DFT results

In<sub>3</sub>Ni<sub>2</sub>Pd [Cmmm]; WC; average volume per atom 18 A^3/atom
La2CdSn [Amm2]; RPBE; average volume per atom 34 A^3/atom
IrNbPtTa<sub>5</sub> [Pmm2], -1% biaxial strain in the (100) plane; PET-MAD-S 1.6 (machine-learned potential); average volume per atom 17 A^3/atom
CoGeMnNi [F-43m]; DFT-PBEsol; average volume per atom 12 A^3/atom
CN<sub>4</sub>Ti<sub>4</sub>V [R3m]; GFN1-xTB (tight binding); average volume per atom 9 A^3/atom
O<sub>4</sub>SiSn [P2<sub>1</sub>], +1% biaxial strain in the (001) plane; DFT-PBEsol; average volume per atom 18 A^3/atom
Ag2Au2PF [P4mm], at 10 GPa; DFT (LDA); average volume per atom 15 A^3/atom
S<sub>2</sub>Se<sub>2</sub>TaW [P3m1], +3% biaxial strain in the (0001) plane; PBE+D3(BJ); average volume per atom 20 A^3/atom
β-SnTe; PET-OMat-S (machine-learned potential); average volume per atom 33 A^3/atom; vs experiment: volume 31.45 Å³/atom (diffraction)
SnGe2Te3 [P-3m1], +4.5% uniaxial strain along [11-20]; DFT-PBEsol; average volume per atom 28 A^3/atom
H<sub>2</sub>NaO<sub>2</sub>Rb [Pm]; SevenNet-0 (machine-learned potential); average volume per atom 17 A^3/atom
CoCuPt [P3m1], +0.8% biaxial strain in the (0001) plane; EAM (force field); average volume per atom 13 A^3/atom
Ni<sub>5</sub>Pd [P-3m1]; EAM (force field); average volume per atom 12 A^3/atom
B2 AuZn; DFT-PBEsol; average volume per atom 15 A^3/atom; vs experiment: volume 16.23 Å³/atom (diffraction)
AlMoW [Imm2]; PET-OMat-S (machine-learned potential); average volume per atom 16 A^3/atom
MoTaTiW<sub>5</sub> [R3m]; DFT-PBEsol; average volume per atom 16 A^3/atom
AsGa<sub>3</sub>P<sub>2</sub> [P3m1]; r2SCAN+rVV10; average volume per atom 21 A^3/atom
C<sub>6</sub>Ta<sub>4</sub>TiW [C2/m], -2.4% biaxial strain in the (100) plane; PET-MAD-S 1.6 (machine-learned potential); average volume per atom 11 A^3/atom
Al<sub>2</sub>NbO<sub>8</sub>Ta [Cm], +1.5% biaxial strain in the (001) plane; DFT-PBE; average volume per atom 12 A^3/atom
La2ScAlO6 [P4/mmm], at 4.5 GPa; DFT (LDA); average volume per atom 11 A^3/atom
As<sub>2</sub>Pt<sub>2</sub>Sr [P4/nmm], -1.6% biaxial strain in the (100) plane; DFT-PBEsol; average volume per atom 19 A^3/atom
N<sub>5</sub>Nb<sub>3</sub>Ti<sub>2</sub> [C2/m], +1% uniaxial strain along [100]; DFT-r2SCAN; average volume per atom 10 A^3/atom
C<sub>5</sub>MoNb<sub>2</sub>Zr<sub>2</sub> [R-3m]; DFT-PBEsol; average volume per atom 12 A^3/atom
HfSi<sub>4</sub>W [C2/m]; PET-MAD-S 1.6 (machine-learned potential); average volume per atom 15 A^3/atom